Calculated properties

When IrSn2 in Fm-3m (at 1 GPa) is calculated with SevenNet-l3i5 (machine-learned potential), the volume is 22 Å³/atom. In experiments on IrSn2 (Fm-3m) at ambient pressure, the volume is 21.22 Å³/atom (diffraction).
When monoclinic MgGeO₂ in No. 12 is calculated with GGA-PBE, the volume is 17 Å³/atom.
When trigonal LaNdO₃ in No. 156 (-0.5% biaxial strain in the (0001) plane) is calculated with GGA-PBE, the calculated band gap is 0.6 eV.
When trigonal Hg₃SeTe₂ in No. 164 is calculated with GGA-PBE, the volume is 28 Å³/atom.
We ran GGA-PBE on monoclinic HfSnTi₂O₈ in No. 3 (remark: doubtful) and found that its hole mass (harmonic mean over directions) is 2.792 m_e.
When L10 FeNi in No. 123 is calculated with GGA-PBEsol, the density is 8.850 g/cm³, the mean distance to the nearest neighbour is 2.467 Å, the lattice constant a is 2.467 Å, the lattice constant c is 3.530 Å and the mean distance from the Ni site to its 12 nearest neighbours is 2.477 Å. In the lab, it shows a = 2.533, c = 3.582 Å (diffraction). In the lab, FeNi (tetrataenite, P4/mmm) shows a density of 8.28 g/cm³.
When orthorhombic WMo₃S₈ in No. 44 (-2% uniaxial strain along [001]) is calculated with GFN1-xTB (tight binding) (remark: doubtful: it relaxed to a cell whose proportions differ from the given one's by over 8%), the volume is 17 Å³/atom.
We ran r²SCAN on tetragonal scandium chromite (ScCrO₃) in No. 99 (at 6 GPa) and found that its largest spin moment on one atom is 2.700 μB. Experiment gives ScCrO3 (Pnma) an ordered moment of 2.7 μB (for Cr, at 1.5 K, by neutron diffraction, on a powder).
We ran MACE-MPA-0 (machine-learned potential) on trigonal In₂AlP₃ in No. 156 and found that its bulk modulus is 77 GPa.
When ZB indium phosphide is calculated with AM05, the shear modulus (Hill average) is 32.71 GPa, the Young's modulus (Hill average) is 83.85 GPa, the elastic constant C11 is 92.69 GPa, the elastic constant C12 is 49.64 GPa and the elastic constant C44 is 43.31 GPa. Measurements on it find a shear modulus of 33 GPa, a Young's modulus of 92 GPa (zincblende, single crystal, 300 K, any direction within (111) plane, derived from measured elastic constants, ultrasound velocity), a C11 of 102.8 GPa (sphalerite), a C12 of 57.6 GPa (single crystal, 298 K) and a C44 of 46 GPa (cubic ZnS structure).
We ran MACE-MPA-0 (machine-learned potential) on GePbCSn in P3m1 and found that its volume is 23 Å³/atom.
When a 2D sheet of chromium sulfide bromide (CrSBr) is calculated with GGA-PBEsol, the electron affinity is 5.3 eV.